Calculations on Sc2GeSiO7 (space group Cm) with PBE yield a mean atomic volume of 12 Å3/atom.

Calculations on PdSe2 (space group Pa-3) (-3% uniaxial strain along [111]) with PET-MAD-S 1.6 (machine-learned potential) yield a total energy per atom referenced to zero strain of 3.772 meV atom⁻¹ and a tension-positive uniaxial stress of -1.946 GPa.

With PBEsol, we obtain for ordered Ta0.25Nb0.75Sb (space group C2) an avg. NN distance at the Sb site (6 neighbors) of 2.783 Å.

Calculations on EuBaHfTiO6 (space group F-43m) with PBE yield a density of 7.545 g cm⁻³, an avg. NN distance rNN of 2.175 Å, a cell length a of 8.135 Å and an avg. NN distance at the Ba site (12 neighbors) of 2.877 Å.

Calculations on SnGe2O6 (space group C2) with SevenNet-l3i5 (machine-learned potential) yield a bulk modulus B0 of 30 GPa.

With GW (G0W0 from PBE), we obtain for orthorhombic germanium monosulfide (+2% strain along the [010] axis, no transverse cell relaxation) a calculated energy band gap of 1.6 eV. When unstrained GeS (Pnma) is measured, the band gap is 1.6 eV.

Calculations on Ba2Sn (space group Pnma) (uniaxial strain ∥ [001]: +4.5%) with PBE yield a longest Ba–X distance (X = first-shell neighbor) of 3.717 Å and an average lateral strain of -1.404 %.

Calculations on ordered InGa0.5Al0.5S3 (space group Cm) with SevenNet-0 (machine-learned potential) yield a formation enthalpy of -0.6 eV/atom.

Calculations on In2AlP2Sb (space group Imm2) (+2% uniaxial strain along [001]) with SCAN yield a total energy per atom referenced to zero strain of 1.822 meV atom⁻¹ and a tension-positive uniaxial stress of 1.241 GPa.

With r2SCAN, we obtain for NaHgP (space group P63mc) a bulk modulus B0 of 33 GPa.

With PBE, we obtain for ordered In0.25Ga0.5Al0.25P (space group Cm) a calculated energy band gap of 1.4 eV.

Calculations on LiH2OBr (space group Cmcm) with PBEsol yield a cell length a of 8.020 Å, a lattice parameter b of 7.841 Å, a unit-cell parameter c of 7.778 Å, a density of 2.848 g cm⁻³ and an avg. NN distance rNN of 1.459 Å. Measurements on it find a = 8.062, b = 7.994, c = 7.946 Å (diffraction, on the paper's own axes). Measurements on LiH2OBr (phase not stated) find a density of 2.51 g/cm³.

Calculations on PdAu2Sn (space group P3m1) (pressure: 8 GPa) with r2SCAN yield a cell length a of 3.077 Å, a unit-cell parameter c of 8.567 Å, a density of 14.63 g cm⁻³, an avg. NN distance rNN of 2.738 Å and an avg. NN distance at the Sn site (12 neighbors) of 2.919 Å.

Calculations on Au6AsPO8 (space group P23) with PBEsol (remark: doubtful) yield an electronic density of states near the Fermi level (within about 0.4 eV) of 0.352 states/eV per atom.

With SevenNet-0 (machine-learned potential), we obtain for Ni4Mg3Si3 (space group Pm) a lowest optical phonon frequency at Γ (imaginary shown as negative) of 86.47 cm^-1.

With MACE-MPA-0 (machine-learned potential), we obtain for MnCd3O4 (space group P4/mmm) an arithmetic mean of the Voigt and Reuss shear moduli of 46.25 GPa, a VRH Young's modulus of 124.3 GPa, a Poisson's ratio (Voigt–Reuss–Hill average) of 0.343, a polycrystalline longitudinal elastic wave velocity vl of 5.191 km/s, a transverse wave speed cT in a polycrystalline solid of 2.535 km/s and a Debye temperature from elastic constants of 359.1 K.

With MACE-MPA-0 (machine-learned potential), we obtain for InAlNSb (space group R3m) (under biaxial strain of -2% in the (0001) plane) a total energy per atom referenced to zero strain of 3.947 meV atom⁻¹ and an avg. in-plane stress (+ = tension) of -1.448 GPa.

With PBE, we obtain for ordered Ba0.5Sr0.5Hf0.5Ti0.5O3 (space group F-43m) (+3.6% equibiaxial strain in (110), other strain components zero) a total energy per atom referenced to zero strain of 37.84 meV atom⁻¹ and an avg. in-plane stress (+ = tension) of 11.62 GPa.

With PBE+D3(BJ), we obtain for ordered InTe0.5Se0.5 (space group R3m) an arithmetic mean of the Voigt and Reuss shear moduli of 14.29 GPa, a VRH Young's modulus of 36.05 GPa, an elastic tensor component C11 of 56.63 GPa, an elastic tensor component C12 of 17.71 GPa, an elastic tensor component C13 of 13.00 GPa and an elastic tensor component C33 of 34.19 GPa.

Calculations on HfZrCl8 (space group P2) (at 8 GPa) with HSE06 yield a calculated Eg^dir of 4.241 eV.

Calculations on In2GaP3 (space group P3m1) with r2SCAN (remark: doubtful: it includes the strain energy of another functional's geometry) yield a formation enthalpy of -0.4 eV/atom.

Calculations on CsCl-type cesium hydride (applied [110]–[001] shear of +2.25%) with PBE yield a lowest optical phonon frequency at Γ (imaginary shown as negative) of 259.9 cm^-1 and an ε∞ (isotropic average) of 3.567.

With PBEsol+D3, we obtain for defect chalcopyrite cadmium gallium selenide (space group I-4) (under biaxial strain of -1.5% in the (001) plane) an effective mass of electrons of 0.13 m0. Experiment gives unstrained CdGa2Se4 (I-4) an electron mass of 0.14 m_e (single crystal, 13 K, analysis of measured exciton spectra).

Calculations on CuCo7 (space group Cmm2) with PBE yield an electronic density of states near the Fermi level (within about 0.2 eV) of 0.956 states/eV per atom, a near-EF spin polarization of -68.88 % and a largest local magnetic moment (spin contribution) of 1.757 Bohr magnetons.

Calculations on InB5N6 (space group P3m1) with MACE-MPA-0 (machine-learned potential) (remark: without LO-TO splitting) yield a highest optical phonon frequency at Γ of 1175 cm^-1.

With MACE-MPA-0+D3(BJ) (machine-learned potential), we obtain for ordered W0.5Mo0.5S1.5Se0.5 (space group P3m1) (under biaxial strain of +1% in the (0001) plane) a mean atomic volume of 19 Å3/atom.

With PBE+D3, we obtain for rhombohedral KIO3 (space group R3m) (started as R3) a formation enthalpy of -0.9 eV/atom. Experimentally, KIO3 (P1) has a formation enthalpy of -508 kJ/mol (298 K).

Calculations on vacancy-ordered double perovskite Rb2WCl6 with revPBE yield a calculated energy band gap of 0.0 eV.

With HSE06, we obtain for Pb3VPO8 (space group R3m) a calculated Eg^dir of 4.473 eV.

With LDA, we obtain for alpha-germanium telluride (space group R3m) a lowest optical phonon frequency at Γ (imaginary shown as negative) of 77.72 cm^-1.

With PBEsol, we obtain for ordered Si2.5Ge0.5N4 (space group Pm) (under biaxial strain of -0.8% in the (100) plane) a calculated energy band gap of 4.1 eV.

With PBE, we obtain for In5GaAs6 (space group Pm) (under biaxial strain of -1.5% in the (010) plane) a total energy per atom referenced to zero strain of 4.022 meV atom⁻¹ and an avg. in-plane stress (+ = tension) of -1.472 GPa.